compound	symmetry	theory	result	experiment
1T-vanadium(IV) selenide	P$\bar{3}$m1, #164	r²SCANh	site-resolved spin magnetic moment of V 1.33 Bohr magnetons	-
D022 VAl3	I4/mmm	BLYP	site-resolved spin magnetic moment of V 0.00 Bohr magnetons	-
hexavanadium tridecaoxide	C2/m, #12	rev-vdW-DF2	site-resolved spin magnetic moment of V 0.70 Bohr magnetons; site-resolved spin magnetic moment of O 0.11 Bohr magnetons	-
calcite-type vanadium(III) borate	R$\bar{3}$c, #167	LAK	site-resolved spin magnetic moment of V 1.62 Bohr magnetons	-
lacunar spinel GaV4Se8	F-43m	HSE06	site-resolved spin magnetic moment of V 1.78 Bohr magnetons	-
lacunar spinel V$_4$AlS$_8$	F$\bar{4}$3m, #216	rVV10	site-resolved spin magnetic moment of V 0.22 Bohr magnetons	-
D022 Ni$_3$V	-	r²SCAN+D4	site-resolved spin magnetic moment of V 0.00 Bohr magnetons; site-resolved spin magnetic moment of Ni 0.00 Bohr magnetons	-
vanadium trichloride	R$\bar{3}$, #148	PBE+U	site-resolved spin magnetic moment of V 1.77 Bohr magnetons	-
V5Si3	I4/mcm	vdW-DF3-opt2	site-resolved spin magnetic moment of V 0.00 Bohr magnetons	-
V$_4$KO$_{10}$	Cmcm, #63	B3LYP	site-resolved spin magnetic moment of V 0.32 Bohr magnetons	-
C40 vanadium disilicide	P6$_4$22, #181	BLYP	site-resolved spin magnetic moment of V 0.00 Bohr magnetons	-
VMoO5	P4/n	PBE	site-resolved spin magnetic moment of V 0.49 Bohr magnetons	ordered moment = 0.41 μB (for V, 2 K, neutron powder diffraction)
A15 V$_3$Ge	Pm$\bar{3}$n, #223	r²SCAN+rVV10	site-resolved spin magnetic moment of V 0.12 Bohr magnetons	-
O3-VLiO$_2$	-	SCAN	site-resolved spin magnetic moment of V 1.42 Bohr magnetons	-
V$_2$CAs	P6$_3$/mmc, #194	LDA	site-resolved spin magnetic moment of V 0.00 Bohr magnetons	-
cubic Laves phase V$_2$Zr	-	revPBE+D3	site-resolved spin magnetic moment of V 0.00 Bohr magnetons	-